Calculated properties

At the BLYP level, L12 PdAu3 shows an energy of formation of -0.1 eV/atom. Experimentally, PdAu3 (alloy, Fm-3m) has a formation enthalpy of -32 kJ/mol (298 K, direct reaction calorimetry). According to vdW-DF3-opt2, hausmannite (manganese(II,III) oxide) has an energy of formation of -1.8 eV/atom. In the lab, it shows a formation enthalpy of -1380 kJ/mol (298 K, thermochemical tables). According to optB88-vdW, beta-Na2S2 [P63/mmc] has a volume of 22 Å³/atom. When Na2S2 (R-3m) is measured, the volume is 26.23 Å³/atom (diffraction). At the vdW-DF-cx level, chalcopyrite silver indium selenide [I-42d] shows a volume of 28 Å³/atom. When it is measured, the volume is 27.27 Å³/atom (diffraction). According to LDA, sigma-phase Ta2Al has a volume of 16 Å³/atom. According to r²SCAN+rVV10, cubic cesium silver bismuth chloride has an elastic constant C33 of 54.1 GPa, an elastic constant C44 of 9.3 GPa and an elastic constant C66 of 9.3 GPa. Experimentally, it has a C44 of 8.55 GPa (single crystal, 293 K, Brillouin light scattering). At the SCAN level, NaCl-type lutetium nitride shows an energy of formation of -2.0 eV/atom. As measured, it has a formation enthalpy of -339 kJ/mol (rock salt). At the r²SCANh level, Mn3Al2Si3O12 [Ia-3d] shows a computed least direct gap of 5.07 eV.